Calculated properties

L12 FePt3 (Pm-3m, No. 221) was studied in CHGNet 0.3.0 (machine-learned potential) (remark: not the ground state; without LO-TO splitting), where its highest optical phonon frequency at Γ equals 148 cm^-1. Within r2SCAN, Sn3In2O6 (I4/mmm, No. 139) (remark: without LO-TO splitting) is found to have a highest optical phonon frequency at Γ of 601 cm^-1. Tm3NiB4 (Immm) was studied in PBE (remark: 4f levels left out), where its computed gap between occupied and unoccupied bands at the sampled k-points (may overestimate the band gap, reported as 0 below 0.1 eV) equals 0.00 eV. cubic SbK3 was studied in PBE+SOC, where its computed VBM–CBM gap equals 0.64 eV. When it is measured, the band gap is 1.4 eV (cubic, p-type photocathode). Within HSE06, Zn6Se5Te (P3m1, No. 156) is found to have a computed minimum direct energy gap of 1.372 eV. Within EAM (force field), Zr2PtNi (P4/mmm, No. 123) (remark: doubtful: it relaxed to a cell whose proportions differ from the given one's by over 8%) is found to have a compression modulus of 137 GPa. Within PET-OMat-S (machine-learned potential), NiRu (R-3m, No. 166) is found to have a formation energy from the elements of 0.14 eV/atom. Within r2SCAN+rVV10, VN (P-6m2, No. 187) (in the unit cell of TaN) (remark: doubtful) is found to have a mean density of states in a window of roughly ±0.2 eV centred on EF of 0.146 states/eV per atom. Within MACE-MPA-0 (machine-learned potential), a sheet of HfZrS4 (remark: without LO-TO splitting) is found to have a highest optical phonon frequency at Γ of 313 cm^-1. A sheet of SnO was studied in LDA, where its computed VBM–CBM gap equals 2.07 eV. ordered SnSe0.5Te0.5 (P4/mmm, No. 123) (ε_biax = +2.25% in the (100) plane) was studied in r2SCAN, where its average volume per atom equals 30.8 Å3/atom. GaAl2N3 (P3m1, No. 156) (sheared by +4.5% between the [11-20] and [1-100] axes) was studied in GW (G0W0@LDA), where its computed minimum direct energy gap equals 4.251 eV. As measured, GaAl2N3 (alloy, P63mc) has a band gap of 4.87 eV (film, optical transmittance and reflectance).